[GW (G₀W₀@PBEsol)] AlInN2 [No. 156], +3% uniaxial strain along [0001]: calculated smallest direct gap = 1.408 eV [lab value: Al0.5In0.5N (alloy, wurtzite, P63mc): optical gap 2.56 eV (film, sputtered on sapphire, degenerate n-type 10^20-10^21 cm-3, Burstein-Moss shifted)]
[DFT (r2SCAN)] shandite (Pb2Ni3S2), -1% biaxial strain in the (0001) plane: energy relative to the unstrained cell = 1.357 meV/atom, mean in-plane stress, positive in tension = -1.116 GPa
[PET-OMat-S (machine-learned potential)] NbMnGe2 [No. 4]: energy of formation = -0.19 eV per atom
[DFT-PBEsol] MgBi2TiO6 [R-3], +3% biaxial strain in the (0001) plane: strain normal to the (0001) plane = -1.265 %
[MACE-MPA-0 (machine-learned potential)] Pd2GeSi [P4/mmm] (remark: doubtful: it relaxed to a cell whose proportions differ from the given one's by over 8%): volume = 15.6 Å³ per atom
[DFT-PBEsol] SnAg2Cd [No. 225]: density = 9.405 g/cm³, mean distance to the nearest neighbour = 2.948 Å, lattice constant a = 6.808 Å, mean distance from the Cd site to its 8 nearest neighbours = 2.948 Å
[DFT-PBE] strontium manganite [No. 194], on the lattice of BaMnO3: lowest optical phonon at the zone centre (negative if imaginary) = -117.3 cm⁻¹
[revPBE] Cr5P4I4 [P3m1], +3% biaxial strain in the (0001) plane: net moment = 0.99 μB per atom
[DFT-PBE] niobium diselenide, nanosheet, +2% biaxial strain in its plane: lowest optical phonon at the zone centre (negative if imaginary) = 119.2 cm⁻¹
[DFT (r2SCAN)] YCoC2 [Amm2]: volume = 11.9 Å³ per atom
[TPSS] TaTiC2 [No. 160], +2% biaxial strain in the (0001) plane: density of states within about 0.2 eV of the Fermi level = 0.347 states/eV per atom, mean Fermi velocity = 4.887 10⁵ m/s
[GFN1-xTB (tight binding)] MoSi4C5 [No. 156], +1.5% uniaxial strain along [0001]: density of states within about 0.2 eV of the Fermi level = 0.294 states/eV per atom, energy relative to the unstrained cell = 2.877 meV/atom, uniaxial stress, positive in tension = 4.357 GPa
[rev-vdW-DF2] MoW3SSe7 [No. 156], +2% biaxial strain in the (0001) plane: calculated smallest direct gap = 0.952 eV
[DFT-PBEsol] tantalum mononitride [No. 194]: volume = 10.5 Å³ per atom [lab value: volume 9.89 Å³/atom (diffraction)]
[PBE+D4] AuLi2P [No. 194], +2.4% biaxial strain in the (0001) plane: lowest optical phonon at the zone centre (negative if imaginary) = 28.06 cm⁻¹
[DFT-PBEsol] MgMnOSe [Pm], -1% biaxial strain in the (010) plane: net moment = 0.00 μB per atom